DFT results

| crystal | symmetry | system | method | remark | net spin moment [Bohr magnetons per atom] | lab value |
|---|---|---|---|---|---|---|
| Hg2CuTi-type CoGeMn$_2$ | - | -0.5% strain applied along the [001] axis | DFT-LDA | - | 0.75 | unstrained CoGeMn2 (F-43m): saturation moment per atom 0.7475 μB (polycrystal, 5 K, SQUID) |
| Co$_4$GaGeMn$_2$ | R$\bar{3}$m | - | GGA-PBEsol | - | 1.13 | - |
| W2Mn3Si | P63/mmc | spins ferromagnetic | AM05 | - | 0.64 | - |
| Nb2RuCo3 | P63/mmc | - | SCAN | - | 0.75 | - |
| Nb$_3$O$_8$V | Cmmm | +2.4% [001] uniaxial strain, lateral dimensions fixed | r²SCAN | - | 0.33 | - |
| cobalt aluminate | Fd$\bar{3}$m | - | rSCAN | - | 0.00 | - |
| CuFeNi$_6$ | Cmmm | - | GGA-PBEsol | - | 0.76 | - |
| Nd2AlGaO6 | R-3 | - | revTPSS | - | 0.60 | - |
| rhombohedral Mn₂AlNbS₆ | R3, rhombohedral | keeping the Cd₂AlNbS₆ lattice | GGA-PBE | - | 1.00 | - |
| Fe$_2$Mn$_2$Ni$_3$Pd | Pmmm | +1.5% [010] uniaxial strain, lateral dimensions fixed | AM05 | - | 1.86 | - |
| vanadium(III) oxychloride | Pmmn | - | HSE | - | 0.67 | - |
| Fe$_2$Mn | C2/m | -1.5% strain applied along the [100] axis | vdW-DF-cx | doubtful | 0.00 | - |
| L10 NiFe | P4/mmm | - | r²SCAN | - | 1.71 | Fe0.5Ni0.5 (alloy, Fm-3m): saturation moment per atom 1.65 μB (magnetisation) |
| CoMgO$_8$Ti$_4$ | F$\bar{4}$3m | - | GGA-PBEsol | doubtful | 0.07 | - |
| MnSe$_4$Y$_2$ | Fd$\bar{3}$m | at the lattice parameters of Y$_2$ZnSe$_4$ | revPBE | - | 0.71 | - |
| Li3CuF6 | P21/c | - | HSE | - | 0.20 | - |